Calculations on LaCoN3 (P4bm) (temperature: 300) with Boltzmann equation in r2SCAN (remark: without scattering by electrons or spins; metallic, and in good metals electrons carry most of the heat; the lattice part leaves out scattering by electrons, so may be too high) yield a r²SCAN-calculated mean κph at 300 K of 2.7 W m-1 K-1, a lattice contribution to the thermal conductivity along the least conducting axis at 300 K, calculated by solving the BTE with the r²SCAN functional of 1.49 W m-1 K-1 and a ratio of largest to smallest principal lattice thermal conductivity at 300 K from the phonon Boltzmann equation at the r²SCAN level of 2.35.

With Boltzmann equation in r2SCAN, we obtain for Mg3ZnSe4 (Pmn2_1, #31) (temperature: 300) a r²SCAN-calculated mean κph at 300 K of 12.3 W m-1 K-1, a lattice contribution to the thermal conductivity along the least conducting axis at 300 K, calculated by solving the BTE with the r²SCAN functional of 11.84 W m-1 K-1, a ratio of largest to smallest principal lattice thermal conductivity at 300 K from the phonon Boltzmann equation at the r²SCAN level of 1.07, a mean phonon Γ/ω at 300 K (r2SCAN BTE) of 0.83 % and an off-diagonal share of the lattice thermal conductivity at 300 K from r2SCAN Boltzmann transport of 1.07 %.

With Boltzmann equation in r2SCAN, we obtain for PbTi2O6 (Pbcn) (temperature: 300) a r²SCAN-calculated mean κph at 300 K of 3.96 W m-1 K-1, a lattice contribution to the thermal conductivity along the least conducting axis at 300 K, calculated by solving the BTE with the r²SCAN functional of 3.06 W m-1 K-1, a ratio of largest to smallest principal lattice thermal conductivity at 300 K from the phonon Boltzmann equation at the r²SCAN level of 1.47, a r2SCAN average phonon linewidth-to-frequency ratio at 300 K of 2.7 % and an off-diagonal share of the lattice thermal conductivity at 300 K from r2SCAN Boltzmann transport of 18.63 %.

With Boltzmann equation in r2SCAN, we obtain for AgCd2AlSe4 (Pmn2_1, #31) (temperature: 300) a r²SCAN-calculated mean κph at 300 K of 1.52 W m-1 K-1, a lattice contribution to the thermal conductivity along the least conducting axis at 300 K, calculated by solving the BTE with the r²SCAN functional of 1.28 W m-1 K-1, a ratio of largest to smallest principal lattice thermal conductivity at 300 K from the phonon Boltzmann equation at the r²SCAN level of 1.35, a mean phonon Γ/ω at 300 K (r2SCAN BTE) of 3.34 % and an off-diagonal share of the lattice thermal conductivity at 300 K from r2SCAN Boltzmann transport of 7.09 %.

Calculations on In3AlN4 (Pmn2_1, #31) (temperature: 300) with Boltzmann equation in r2SCAN yield a r²SCAN-calculated mean κph at 300 K of 49.75 W m-1 K-1, a lattice contribution to the thermal conductivity along the least conducting axis at 300 K, calculated by solving the BTE with the r²SCAN functional of 44.16 W m-1 K-1, a ratio of largest to smallest principal lattice thermal conductivity at 300 K from the phonon Boltzmann equation at the r²SCAN level of 1.25, a mean phonon Γ/ω at 300 K (r2SCAN BTE) of 0.41 % and an off-diagonal share of the lattice thermal conductivity at 300 K from r2SCAN Boltzmann transport of 0.21 %.

With Boltzmann equation in r2SCAN, we obtain for MnIrO4 (Cmmm, #65) (temperature: 300) (remark: without scattering by electrons or spins; metallic, and in good metals electrons carry most of the heat; the lattice part leaves out scattering by electrons, so may be too high) a r²SCAN-calculated mean κph at 300 K of 38.88 W m-1 K-1, a lattice contribution to the thermal conductivity along the least conducting axis at 300 K, calculated by solving the BTE with the r²SCAN functional of 27.94 W m-1 K-1 and a ratio of largest to smallest principal lattice thermal conductivity at 300 K from the phonon Boltzmann equation at the r²SCAN level of 2.04.

With Boltzmann equation in r2SCAN, we obtain for barium magnesium tantalate (P6_3/mmc, #194) (temperature: 300) a r²SCAN-calculated mean κph at 300 K of 3.19 W m-1 K-1, a lattice contribution to the thermal conductivity along the least conducting axis at 300 K, calculated by solving the BTE with the r²SCAN functional of 3.19 W m-1 K-1, a ratio of largest to smallest principal lattice thermal conductivity at 300 K from the phonon Boltzmann equation at the r²SCAN level of 1.00, a mean phonon Γ/ω at 300 K (r2SCAN BTE) of 2.25 % and an off-diagonal share of the lattice thermal conductivity at 300 K from r2SCAN Boltzmann transport of 11.82 %.

Calculations on BaSeF (Cmce) (temperature: 300) with Boltzmann equation in r2SCAN yield a r²SCAN-calculated mean κph at 300 K of 1.67 W m-1 K-1, a lattice contribution to the thermal conductivity along the least conducting axis at 300 K, calculated by solving the BTE with the r²SCAN functional of 1.35 W m-1 K-1, a ratio of largest to smallest principal lattice thermal conductivity at 300 K from the phonon Boltzmann equation at the r²SCAN level of 1.36, a mean phonon Γ/ω at 300 K (r2SCAN BTE) of 3.62 % and an off-diagonal share of the lattice thermal conductivity at 300 K from r2SCAN Boltzmann transport of 10.95 %.

Calculations on TiMoN2 (P6_3/mmc, #194) (temperature: 300) with Boltzmann equation in r2SCAN (remark: without scattering by electrons; metallic, and in good metals electrons carry most of the heat; the lattice part leaves out scattering by electrons, so may be too high) yield a r²SCAN-calculated mean κph at 300 K of 45.9 W m-1 K-1, a lattice contribution to the thermal conductivity along the least conducting axis at 300 K, calculated by solving the BTE with the r²SCAN functional of 33.77 W m-1 K-1 and a ratio of largest to smallest principal lattice thermal conductivity at 300 K from the phonon Boltzmann equation at the r²SCAN level of 1.54.

Calculations on MgTeO4 (P2_1/c, #14) (temperature: 300) with Boltzmann equation in r2SCAN yield a r²SCAN-calculated mean κph at 300 K of 18.7 W m-1 K-1, a lattice contribution to the thermal conductivity along the least conducting axis at 300 K, calculated by solving the BTE with the r²SCAN functional of 13.25 W m-1 K-1, a ratio of largest to smallest principal lattice thermal conductivity at 300 K from the phonon Boltzmann equation at the r²SCAN level of 1.91, a mean phonon Γ/ω at 300 K (r2SCAN BTE) of 0.94 % and an off-diagonal share of the lattice thermal conductivity at 300 K from r2SCAN Boltzmann transport of 1.36 %.

Calculations on sphalerite zinc telluride (temperature: 300) with Boltzmann equation in r2SCAN yield a r²SCAN-calculated mean κph at 300 K of 19.2 W m-1 K-1, a lattice contribution to the thermal conductivity along the least conducting axis at 300 K, calculated by solving the BTE with the r²SCAN functional of 19.19 W m-1 K-1, a ratio of largest to smallest principal lattice thermal conductivity at 300 K from the phonon Boltzmann equation at the r²SCAN level of 1.00, a mean phonon Γ/ω at 300 K (r2SCAN BTE) of 1.01 % and an off-diagonal share of the lattice thermal conductivity at 300 K from r2SCAN Boltzmann transport of 0.66 %. In the lab, ZnTe (F-43m) shows a thermal conductivity of 0.18 W/(cm K) (cubic, 300 K).

Calculations on La3Ge2Cl (C2/m, #12) (temperature: 300) with Boltzmann equation in r2SCAN (remark: without scattering by electrons; metallic, and in good metals electrons carry most of the heat; the lattice part leaves out scattering by electrons, so may be too high) yield a r²SCAN-calculated mean κph at 300 K of 3.87 W m-1 K-1, a lattice contribution to the thermal conductivity along the least conducting axis at 300 K, calculated by solving the BTE with the r²SCAN functional of 3.16 W m-1 K-1 and a ratio of largest to smallest principal lattice thermal conductivity at 300 K from the phonon Boltzmann equation at the r²SCAN level of 1.40.

Calculations on CuHg2AlS4 (I-42m) (temperature: 300) with Boltzmann equation in r2SCAN yield a r²SCAN-calculated mean κph at 300 K of 0.868 W m-1 K-1, a lattice contribution to the thermal conductivity along the least conducting axis at 300 K, calculated by solving the BTE with the r²SCAN functional of 0.59 W m-1 K-1, a ratio of largest to smallest principal lattice thermal conductivity at 300 K from the phonon Boltzmann equation at the r²SCAN level of 1.70, a mean phonon Γ/ω at 300 K (r2SCAN BTE) of 6.23 % and an off-diagonal share of the lattice thermal conductivity at 300 K from r2SCAN Boltzmann transport of 16.07 %.

Calculations on Fe2Al4O9 (P-3c1) (temperature: 300) with Boltzmann equation in r2SCAN (remark: without scattering by spins) yield a r²SCAN-calculated mean κph at 300 K of 13.73 W m-1 K-1, a lattice contribution to the thermal conductivity along the least conducting axis at 300 K, calculated by solving the BTE with the r²SCAN functional of 13.15 W m-1 K-1 and a ratio of largest to smallest principal lattice thermal conductivity at 300 K from the phonon Boltzmann equation at the r²SCAN level of 1.13.

With Boltzmann equation in r2SCAN, we obtain for Gd3GaO6 (R-3, #148) (temperature: 300) (remark: without scattering by spins) a r²SCAN-calculated mean κph at 300 K of 6.2 W m-1 K-1, a lattice contribution to the thermal conductivity along the least conducting axis at 300 K, calculated by solving the BTE with the r²SCAN functional of 5.62 W m-1 K-1 and a ratio of largest to smallest principal lattice thermal conductivity at 300 K from the phonon Boltzmann equation at the r²SCAN level of 1.17. When Gd3GaO6 (Cmc21) is measured, the thermal conductivity is 3.2 W/(m K) (polycrystal, 98% dense, 295 K, laser flash).

Calculations on Co4MnS8 (F-43m) (temperature: 300) with Boltzmann equation in r2SCAN (remark: without scattering by electrons or spins; metallic, and in good metals electrons carry most of the heat; the lattice part leaves out scattering by electrons, so may be too high) yield a r²SCAN-calculated mean κph at 300 K of 13.56 W m-1 K-1, a lattice contribution to the thermal conductivity along the least conducting axis at 300 K, calculated by solving the BTE with the r²SCAN functional of 13.56 W m-1 K-1 and a ratio of largest to smallest principal lattice thermal conductivity at 300 K from the phonon Boltzmann equation at the r²SCAN level of 1.00.

Calculations on K2Zn3SiAs4 (Ibam, #72) (temperature: 300) with Boltzmann equation in r2SCAN yield a r²SCAN-calculated mean κph at 300 K of 1.55 W m-1 K-1, a lattice contribution to the thermal conductivity along the least conducting axis at 300 K, calculated by solving the BTE with the r²SCAN functional of 0.66 W m-1 K-1, a ratio of largest to smallest principal lattice thermal conductivity at 300 K from the phonon Boltzmann equation at the r²SCAN level of 3.01, a r2SCAN average phonon linewidth-to-frequency ratio at 300 K of 3.2 % and an off-diagonal share of the lattice thermal conductivity at 300 K from r2SCAN Boltzmann transport of 15.63 %.

With Boltzmann equation in r2SCAN, we obtain for rutile-type manganese(II) fluoride (temperature: 300) (remark: without scattering by spins) a r²SCAN-calculated mean κph at 300 K of 6.77 W m-1 K-1, a lattice contribution to the thermal conductivity along the least conducting axis at 300 K, calculated by solving the BTE with the r²SCAN functional of 5.94 W m-1 K-1 and a ratio of largest to smallest principal lattice thermal conductivity at 300 K from the phonon Boltzmann equation at the r²SCAN level of 1.42. When MnF2 (P42/mnm) is measured, the thermal conductivity is 7.7 W/(m K) (single crystal, along a, 300 K).

With Boltzmann equation in r2SCAN, we obtain for silicon-I (temperature: 300) a r²SCAN-calculated mean κph at 300 K of 163.1 W m-1 K-1, a lattice contribution to the thermal conductivity along the least conducting axis at 300 K, calculated by solving the BTE with the r²SCAN functional of 163.08 W m-1 K-1, a ratio of largest to smallest principal lattice thermal conductivity at 300 K from the phonon Boltzmann equation at the r²SCAN level of 1.00, a mean phonon Γ/ω at 300 K (r2SCAN BTE) of 0.30 % and an off-diagonal share of the lattice thermal conductivity at 300 K from r2SCAN Boltzmann transport of 1.00 %. Measurements on Si (Fd-3m) find a thermal conductivity of 150 W/(m K) (diamond cubic, 300 K).

Calculations on ZnAl2GeN4 (Pmn2_1, #31) (temperature: 300) with Boltzmann equation in r2SCAN yield a r²SCAN-calculated mean κph at 300 K of 71.18 W m-1 K-1, a lattice contribution to the thermal conductivity along the least conducting axis at 300 K, calculated by solving the BTE with the r²SCAN functional of 63.60 W m-1 K-1, a ratio of largest to smallest principal lattice thermal conductivity at 300 K from the phonon Boltzmann equation at the r²SCAN level of 1.19, a r2SCAN average phonon linewidth-to-frequency ratio at 300 K of 0.4 % and an off-diagonal share of the lattice thermal conductivity at 300 K from r2SCAN Boltzmann transport of 0.23 %.

Calculations on monticellite (CaMgSiO4) (Pnma) (temperature: 300) with Boltzmann equation in r2SCAN yield a r²SCAN-calculated mean κph at 300 K of 6.85 W m-1 K-1, a lattice contribution to the thermal conductivity along the least conducting axis at 300 K, calculated by solving the BTE with the r²SCAN functional of 5.08 W m-1 K-1, a ratio of largest to smallest principal lattice thermal conductivity at 300 K from the phonon Boltzmann equation at the r²SCAN level of 1.53, a mean phonon Γ/ω at 300 K (r2SCAN BTE) of 1.54 % and an off-diagonal share of the lattice thermal conductivity at 300 K from r2SCAN Boltzmann transport of 6.21 %. Measurements on it find a thermal conductivity of 3.19 W/(m K) (monticellite, 298 K).

Calculations on Ba5Bi3O (Fmmm, #69) (temperature: 300) with Boltzmann equation in r2SCAN yield a r²SCAN-calculated mean κph at 300 K of 0.52 W m-1 K-1, a lattice contribution to the thermal conductivity along the least conducting axis at 300 K, calculated by solving the BTE with the r²SCAN functional of 0.46 W m-1 K-1, a ratio of largest to smallest principal lattice thermal conductivity at 300 K from the phonon Boltzmann equation at the r²SCAN level of 1.28, a mean phonon Γ/ω at 300 K (r2SCAN BTE) of 3.63 % and an off-diagonal share of the lattice thermal conductivity at 300 K from r2SCAN Boltzmann transport of 21.83 %.

Calculations on Ga4V2O9 (C2/m) (temperature: 300) with Boltzmann equation in r2SCAN (remark: without scattering by spins) yield a r²SCAN-calculated mean κph at 300 K of 13.37 W m-1 K-1, a lattice contribution to the thermal conductivity along the least conducting axis at 300 K, calculated by solving the BTE with the r²SCAN functional of 11.27 W m-1 K-1 and a ratio of largest to smallest principal lattice thermal conductivity at 300 K from the phonon Boltzmann equation at the r²SCAN level of 1.44.